DFT results

1. Al<sub>5</sub>Cu<sub>2</sub>Co<sub>2</sub>Ir (C2/m, #12): PBEsol volume 13 Å³ per atom
2. Co<sub>2</sub>NiSi<sub>2</sub> (Pmma, #51): MACE-MPA-0 (machine-learned potential) volume 12 Å³ per atom
3. alpha-UO3 (P-3m1): PBEsol volume 13 Å³ per atom [expt.: UO3 (Pm-3m): volume = 17.82 Å³/atom (diffraction)]
4. K<sub>2</sub>RbH<sub>2</sub>F (I4/mmm, #139): PET-MAD-S 1.6+D3(BJ) (machine-learned potential) volume 22 Å³ per atom